Calculated properties

At the LAK level, CuCN2 (space group P63/mmc) shows a theoretical E_g of 0.00 eV.
At the HSE06 level, ZrB₂C (space group R3̄m) shows a theoretical E_g of 0.00 eV.
At the r²SCAN level, ordered AuI₂Br₀.₅Cl₀.₅ (space group Pm) shows a theoretical E_g of 0.94 eV.
At the optB86b-vdW level, Ti2PtS6 (space group C2/m) (at 6 GPa) shows a theoretical E_g of 0.00 eV.
According to r2SCAN+SOC, InMnTa₂ (space group P4/mmm) has a theoretical E_g of 0.00 eV.
According to r2SCAN+rVV10, Ge-III (+1% biaxial strain in the (001) plane, other dimensions held) has a theoretical E_g of 0.65 eV.
According to LDA, VHf₂S₅Te (space group P3m1) has a theoretical E_g of 0.00 eV.
At the GW (G0W0@r2SCAN) level, AlZn₃ScO₆ (space group R3m) (at 4.5 GPa) shows a theoretical E_g of 4.26 eV.
At the r2SCAN0 level, ordered Cd₀.₃₇₅Zn₀.₆₂₅S₀.₅Se₀.₅ (space group P3m1) shows a theoretical E_g of 2.71 eV.
At the HSE06@PBE level, BaAl2ZrO6 (space group P21/c) (at 2.5 GPa) shows a theoretical E_g of 5.80 eV.
At the r²SCAN level, Ge3Bi2Te6 (space group R3m) (at 2 GPa) shows a theoretical E_g of 0.00 eV. Experiment gives Ge3Bi2Te6 (R-3m) at ambient pressure a band gap of 0.24 eV (0 K, intrinsic conductivity against temperature).
At the GAM level, AlZnLiBa (space group R3m) (on the lattice of BaCuZnAl) shows a theoretical E_g of 0.00 eV.
According to r2SCAN+SOC, RhNiCu3Al5 (space group P4mm) (+1% biaxial strain in the (100) plane) has a theoretical E_g of 0.00 eV.
At the r2SCAN0 level, AgLa₅S₈ (space group I4̄) shows a theoretical E_g of 3.41 eV.
At the LAK level, AlScRb₂F₄Cl₄ (space group I4/mmm) shows a theoretical E_g of 5.09 eV.
At the N12 level, Zr2Ta3NbN2 (space group P4mm) (+1.6% biaxial strain in the (001) plane, other dimensions held) shows a theoretical E_g of 0.00 eV.